Simulation summary

* Cu2SiS3 (space group Cmc21), -3% biaxial strain in the (001) plane, other dimensions held: HSE06 theoretical smallest direct gap 2.611 eV, energy relative to the unstrained cell 19.70 meV/atom, mean in-plane stress, positive in tension -6.312 GPa [observed: unstrained Cu2SiS3 (Cc): band gap 2.56 eV (powder)]
* Pb5ZnS6 (space group P-3m1), on the lattice of Pb5CdS6: r2SCAN theoretical smallest direct gap 0.768 eV
* Ge5SSeTe3 (space group Cm), -1% biaxial strain in the (001) plane: HISS+SOC theoretical smallest direct gap 1.224 eV, energy relative to the unstrained cell 0.904 meV/atom, mean in-plane stress, positive in tension -0.546 GPa
* SrSn4Se5 (space group Immm): HSE06 theoretical smallest direct gap 0.561 eV
* SnZnS2 (space group R3m), +1.5% biaxial strain in the (0001) plane: r²SCAN+rVV10 theoretical smallest direct gap 1.283 eV
* orthorhombic BaSi2, +1% uniaxial strain along [001]: AM05 theoretical smallest direct gap 0.949 eV [observed: BaSi2 (Pnma): smallest direct gap 1.39 eV (film, 500 nm, 295 K, direct absorption edge from photocurrent spectrum)]
* LiCuGa2Se2S2 (space group C2), +2.4% biaxial strain in the (010) plane, other dimensions held: DD-RSH-CAM theoretical smallest direct gap 2.959 eV
* tetragonal SrC2, +1% biaxial strain in the (100) plane, other dimensions held: PBE0 theoretical smallest direct gap 4.527 eV
* CsKAuAs (space group P21/m), at 2 GPa: HSE06 theoretical smallest direct gap 1.425 eV
* LiH (space group R3m): HSE06 theoretical smallest direct gap 4.242 eV
* Na2PbCdCl6 (space group R3): HSE06 theoretical smallest direct gap 4.815 eV
* TlHfS2Cl (space group P21/m), +1.5% uniaxial strain along [010]: HSE06 theoretical smallest direct gap 2.249 eV
* Na2HgSiS4 (space group I-42m), on the lattice of Na2HgSiSe4: MS2 theoretical smallest direct gap 1.561 eV
* MgSe (space group P42/mnm), -0.8% biaxial strain in the (100) plane: HSE06 theoretical smallest direct gap 3.669 eV [observed: unstrained MgSe (zincblende, F-43m): band gap 4.0 eV]
* CsNaLiAs (space group R3m): B3PW91 theoretical smallest direct gap 1.029 eV
* Ca4BiTe2Br (space group I4/mmm): optB88-vdW theoretical smallest direct gap 1.108 eV
* HfSnPt2Se8 (space group P2/m), +2.4% uniaxial strain along [100], other dimensions held: HSE06+D3(BJ) theoretical smallest direct gap 0.894 eV, energy relative to the unstrained cell 4.915 meV/atom, uniaxial stress, positive in tension 2.919 GPa
* RbBe4As3 (space group P4/mmm): PBEsol0 theoretical smallest direct gap 2.128 eV
* BeHg2Zn2Te5 (space group R3m): PBE0-1/3 theoretical smallest direct gap 2.319 eV
* wurtzite ZnO (space group P63mc): AM05 theoretical smallest direct gap 0.732 eV [observed: band gap 3.4 eV (298 K)]
* RbPF6 (space group C2/m): PBEsol theoretical smallest direct gap 7.388 eV
* WO3 (space group Pm-3m): HISS+SOC theoretical smallest direct gap 3.239 eV [observed: WO3 (P21/c): smallest direct gap 3.5 eV (direct optical gap, photoelectrochemical)]
* SBr (space group Aea2): HISS+SOC theoretical smallest direct gap 3.970 eV
* CdIn2GeN4 (space group I-42m): HISS+SOC theoretical smallest direct gap 1.869 eV
* orthorhombic LaScO3, +1.6% biaxial strain in the (001) plane: HSE06 theoretical smallest direct gap 5.920 eV, energy relative to the unstrained cell 5.657 meV/atom, mean in-plane stress, positive in tension 4.187 GPa [observed: unstrained LaScO3 (Pnma): band gap 6.0 eV (onset of optical conductivity)]
* Cd2Hg3Te5 (space group R3m), -3% biaxial strain in the (0001) plane, other dimensions held: HISS theoretical smallest direct gap 0.888 eV, energy relative to the unstrained cell 21.93 meV/atom, mean in-plane stress, positive in tension -3.595 GPa
* BeZn4S4Te (space group R3m): HSE06 theoretical smallest direct gap 1.254 eV, hole mass (harmonic mean over directions) 0.313 m_e
* RbCdSbBr3Cl3 (space group P1): HSE06 theoretical smallest direct gap 3.970 eV
* InCdGaF6 (space group P312), +3.6% biaxial strain in the (0001) plane: PBEsol theoretical smallest direct gap 2.593 eV
* OsRuP4 (space group P2/m), on the lattice of OsRuAs4: r²SCANh theoretical smallest direct gap 1.506 eV
* Y2AsPSe8 (space group C2): PBE0 theoretical smallest direct gap 2.239 eV
* marcasite-type RuAs2: PBEsol theoretical smallest direct gap 0.796 eV